Sr3P6O6N8 (P-3): theory against experiment

Volume
- lab: 12.08 Å³/atom (293 K, diffraction)
- calculated, r²SCAN: 12.14 Å³/atom